B3LYP predicts that cubic Laves phase HoRh2 has a volume of 17.9 Å³ per atom. As measured, it has a volume of 17.06 Å³/atom (diffraction). vdW-DF2 gives Na3MoO4Cl in P4/nmm a volume of 17.1 Å³ per atom. In the lab, it shows a volume of 16.66 Å³/atom (296 K, diffraction). optB86b-vdW predicts that rutile manganese difluoride has a volume of 13.1 Å³ per atom. Experiment gives it a volume of 13.10 Å³/atom (diffraction). vdW-DF-cx predicts that RbAuI3 in C2/m has a volume of 39.3 Å³ per atom. Experiment gives it a volume of 40.85 Å³/atom (295 K, diffraction). PET-OMATPES (a learned potential that was trained on r2SCAN), at its own relaxed structure and not DFT's gives D023 HfAl3 in I4/mmm a volume of 16.8 Å³ per atom. SCAN gives half-Heusler MnPtSn in F-43m a volume of 19.6 Å³ per atom. Experimentally, it has a volume of 20.47 Å³/atom (diffraction). r2SCAN0 predicts that DyNiSb in F-43m has a volume of 20.7 Å³ per atom. In the lab, it shows a volume of 20.92 Å³/atom (diffraction). revPBE+D3 gives rock-salt YN in Fm-3m a volume of 14.3 Å³ per atom. Experimentally, it has a volume of 14.50 Å³/atom (diffraction). HSE06+D3 gives ScCl3 in R-3 a volume of 25.1 Å³ per atom. Experiment gives it a volume of 26.11 Å³/atom (293 K, diffraction). optB86b-vdW predicts that C15 GdIr2 has a volume of 18.0 Å³ per atom. Experiment gives it a volume of 17.93 Å³/atom (diffraction). vdW-DF3-opt2 gives La5Ge3 in P63/mcm a volume of 29.6 Å³ per atom. DFT-r2SCAN gives yttrium(III) chloride in C2/m a volume of 32.0 Å³ per atom. As measured, YCl3 (C2/m) has a volume of 31.05 Å³/atom (diffraction). B3LYP gives silver iodate in Pca2_1 a volume of 17.8 Å³ per atom. When it is measured, the volume is 15.94 Å³/atom (diffraction). r2SCAN0 gives barium copper sulfur fluoride in P4/nmm a volume of 19.0 Å³ per atom. PET-OMat (a learned potential that was trained on PBE), at its own relaxed structure and not DFT's predicts that titanium(IV) chloride in P2_1/c has a volume of 38.6 Å³ per atom. As measured, TiCl4 (P21/c) has a volume of 29.62 Å³/atom (150 K, diffraction). r2SCAN+rVV10 predicts that mercury(I) sulfate in P2/c has a volume of 16.4 Å³ per atom. Experimentally, Hg2SO4 (P2/c) has a volume of 16.61 Å³/atom (diffraction).